Simulation summary

According to r²SCAN, WO₃ (tungsten oxide) [#161] has a formation energy per atom of -2.31 eV atom⁻¹. Measurements on WO3 (P21/c) find a formation enthalpy of -2.1877 eV/atom (298 K).
At the r²SCAN+rVV10 level, Al₆Mg₆Ge₄S₁₉ [#6] shows a formation energy per atom of -1.16 eV atom⁻¹.
According to r²SCAN, CsBrF [I4/mmm] has a formation energy per atom of -1.97 eV atom⁻¹.
At the r²SCAN+rVV10 level, PdSiAs [#198] shows a formation energy per atom of -0.17 eV atom⁻¹.
According to r²SCAN, Nb3GaB4 [Pmmm] has a formation energy per atom of -0.64 eV atom⁻¹.
According to rev-vdW-DF2, TlSe-type GaInSe₂ has a formation energy per atom of -0.49 eV atom⁻¹.
At the r²SCAN+rVV10 level, hexagonal NbSi₂ shows a formation energy per atom of -0.56 eV atom⁻¹. In the lab, it shows a formation enthalpy of -32.1 kcal/mol, or -0.464 eV/atom (298 K).
At the r²SCAN+rVV10 level, KAuSe (potassium gold selenide) [#63] shows a formation energy per atom of -0.80 eV atom⁻¹.
According to r²SCAN, LuRb₃Ge₃O₉ [#19] has a formation energy per atom of -2.21 eV atom⁻¹.
At the r²SCAN level, CoRh2H8 [P4/mmm] shows a formation energy per atom of 0.03 eV atom⁻¹.
At the PBEsol level, ScTa₂C₃ (scandium tantalum carbide) [#164] shows a formation energy per atom of -0.75 eV atom⁻¹.
According to r²SCAN, BaCaSi₄ (barium calcium silicide) [#164] has a formation energy per atom of -0.41 eV atom⁻¹.
At the r²SCAN level, ZnMgB₂O₅ [#2] shows a formation energy per atom of -2.51 eV atom⁻¹.
At the r²SCAN level, K2CoH5 [Immm] shows a formation energy per atom of -0.12 eV atom⁻¹.
At the PBEsol level, LiAgB₂ (lithium silver boride) [#160] shows a formation energy per atom of 0.09 eV atom⁻¹.
At the r²SCAN level, Tl₅Se₃ (thallium selenide) [#87] shows a formation energy per atom of -0.42 eV atom⁻¹.
At the r²SCAN+rVV10 level, the Au-Cd compound Au₃Cd₅ [#140] shows a formation energy per atom of -0.21 eV atom⁻¹.
According to HSE06, Ag₅PO₄Te [#129] has a formation energy per atom of -0.94 eV atom⁻¹.
At the r²SCAN level, La₃AlB (lanthanum aluminum boride) [#221] shows a formation energy per atom of -0.08 eV atom⁻¹.
At the r²SCAN+rVV10 level, MgBe2Cl6 [C2/m] shows a formation energy per atom of -1.84 eV atom⁻¹.
At the r²SCAN+rVV10 level, HgLi₂SiTe₄ [#82] shows a formation energy per atom of -0.52 eV atom⁻¹.
At the r²SCAN+rVV10 level, ZrBr2Cl [Cmcm] shows a formation energy per atom of -1.76 eV atom⁻¹.
According to r²SCAN, GeO2 [I41/amd] has a formation energy per atom of -1.74 eV atom⁻¹. Experiment gives GeO2 (phase not stated) a formation enthalpy of -580 kJ/mol (298 K).
According to PBE, the Pt-Cu-Be compound PtCuBe₂ [#225] has a formation energy per atom of -0.46 eV atom⁻¹.
According to r²SCAN, Y3Te4 [I-43d] (no spin) has a formation energy per atom of -1.53 eV atom⁻¹.
According to r²SCAN, KNb4O5F [P4/mmm] has a formation energy per atom of -2.55 eV atom⁻¹.
According to HSE06+D3, cubic ZrBaO₃ has a formation energy per atom of -3.53 eV atom⁻¹. In experiments on ZrBaO3 (Pm-3m), the formation enthalpy is -1780 kJ/mol (cubic perovskite, powder, 298.15 K, emf third-law analysis combined with binary oxide data).
According to r²SCAN, Sr3YCu3O8 [I4mm] has a formation energy per atom of -2.17 eV atom⁻¹.
At the r²SCAN level, RbSeO₂F [#36] shows a formation energy per atom of -1.65 eV atom⁻¹.
At the r²SCAN+rVV10 level, the Th-Co-Bi compound ThCoBi [#216] shows a formation energy per atom of -0.45 eV atom⁻¹.
At the r²SCAN level, K2ZrS3 [Cmcm] (no spin) shows a formation energy per atom of -1.72 eV atom⁻¹.
According to r²SCAN, MgAlGe (magnesium aluminum germanide) [#129] has a formation energy per atom of 0.00 eV atom⁻¹.